Computed values

compound, symmetry, case, experiment, method, remark, result
SbIn, C2/m, -, "SbIn (zincblende, F-43m): density 5.774 g/cm³ (300 K)", GGA-PBEsol, -, density 7.472 g/cm³; mean distance to the nearest neighbour 3.181 Å; lattice constant a 4.991 Å; lattice constant b 3.944 Å; lattice constant c 5.364 Å; β of the conventional cell 95.30 °
layered α-AlLiO₂, -, +1.2% biaxial strain in the (0001) plane, -, GGA-PBE, -, "energy relative to the unstrained cell 3.431 meV/atom; mean in-plane stress, positive in tension 5.413 GPa"
tetragonal BaO₂, I4/mmm, "+2% uniaxial strain along [100], other dimensions held", -, GLLB-SC, -, mean electron effective mass 0.57 m_e
Bi₂Mg₂Ca, P3̄m1, -1.5% uniaxial strain along [11-20], -, GGA-PBEsol, -, lowest optical phonon at the zone centre (negative if imaginary) 57.67 cm⁻¹
SrSi₂, P6/mmm, -, -, r²SCAN, doubtful, density of states within about 0.2 eV of the Fermi level 0.558 states/eV per atom
AlInSc₂N₄, Pmmm, at 20 GPa, -, LDA, -, hole mass (harmonic mean over directions) 0.454 m_e
PbSnSi₂Ge₄, I4̄, -2% biaxial strain in the (001) plane, -, r²SCAN, -, lattice constant a 5.766 Å; lattice constant c 11.82 Å; density 5.683 g/cm³; mean distance to the nearest neighbour 2.458 Å; shortest distance from Si to its first shell of neighbours 2.392 Å; longest distance from Si to its first shell of neighbours 2.399 Å
ReMoS₄, P6̄m2, -, -, PBE+D3(BJ), -, formation energy -0.70 eV/atom
2H-WSe₂, -, +1.5% biaxial strain in the (0001) plane, -, GFN1-xTB (tight binding), -, "energy relative to the unstrained cell 5.233 meV/atom; mean in-plane stress, positive in tension 2.894 GPa"
NbTiCN, R3m, -, -, GGA-PBE, -, volume 10.5 Å³/atom
NaCsI₂, P3̄m1, -, -, MACE-MPA-0 (machine-learned potential), -, volume 46.2 Å³/atom
VMoS₄, -, free-standing 2D crystal, -, optB86b-vdW, -, density of states within about 0.2 eV of the Fermi level 0.542 states/eV per atom
Cd₂SSe, R3m, -, -, r²SCAN, -, hole mass (harmonic mean over directions) 0.347 m_e
Al₂SeS, P6̄m2, -, -, LDA, -, mean electron effective mass 0.48 m_e
CuS2, Pnnm, +0.5% uniaxial strain along [100], "unstrained CuS2 (P21): volume 15.46 Å³/atom (293 K, diffraction)", revPBE, -, volume 17.3 Å³/atom
Fe₂BiScO₆, R3, -, -, HSE, -, computed band gap 2.97 eV
ZrHfO₄, Cmmm, -, -, r²SCAN, -, computed smallest direct gap 4.141 eV
Ga₅BN₄P₂, P3m1, -, -, r²SCAN, -, computed band gap 0.00 eV
GeSb₂Te₄, -, free-standing 2D crystal, -, HSE06@PBE, -, computed band gap 0.99 eV
ZnMgGe₂O₆, R3, "-2.4% uniaxial strain along [11-20], other dimensions held", -, rigid-ion Morse (force field), -, "energy relative to the unstrained cell 6.953 meV/atom; uniaxial stress, positive in tension -9.708 GPa"
SnW₂TaSe₃S₅, P3m1, "+2.4% biaxial strain in the (0001) plane, other dimensions held", -, rev-vdW-DF2, doubtful: it includes the strain energy of another functional's geometry, energy relative to the unstrained cell 4.763 meV/atom
RuO2, P42/mnm, +0.5% uniaxial strain along [001], "unstrained RuO2 (rutile, P42/mnm): band gap 0 eV (metallic, no gap)", GGA-PBE, -, computed band gap 0.00 eV
AlIn₂Sb₃, Imm2, -, -, PBE0@PBE, -, computed band gap 1.32 eV
Pt₇Cu, Fm3̄m, -, volume 14.77 Å³/atom (diffraction), GGA-PBEsol, -, volume 14.6 Å³/atom
Se₅S, C2, -, -, PBE+D3(BJ), -, formation energy 0.00 eV/atom
SnHgCu₂Se₄, I4̄, -, -, SevenNet-l3i5 (machine-learned potential), -, formation energy -0.28 eV/atom
CdAl2Se2Te2, C2, +1.5% biaxial strain in the (001) plane, -, GGA-PBEsol, -, volume 29.1 Å³/atom
InAl2P3, P3m1, on the lattice of InAl2As3, -, PET-OMAD-S (machine-learned potential), -, shear modulus (Hill average) 35.56 GPa; Young's modulus (Hill average) 85.13 GPa; elastic constant C11 99.24 GPa; elastic constant C12 23.44 GPa; elastic constant C13 16.67 GPa; elastic constant C33 109.4 GPa
AlGaHf₂, Cmmm, +2% biaxial strain in the (010) plane, -, GGA-PBE, -, longest distance from Ga to its first shell of neighbours 3.074 Å; strain normal to the (010) plane -2.067 %
SnO, Pmn2₁, -, SnO (P4/nmm): smallest direct gap 2.27 eV, rev-vdW-DF2, -, computed smallest direct gap 2.068 eV
GaHg, P213, "+2% uniaxial strain along [001], other dimensions held", -, GGA-PBE, doubtful, energy relative to the unstrained cell 0.526 meV/atom
TaGe₂, I4/mmm, +3% uniaxial strain along [100], -, PET-OMat-S (machine-learned potential), -, "energy relative to the unstrained cell 5.209 meV/atom; uniaxial stress, positive in tension 3.439 GPa"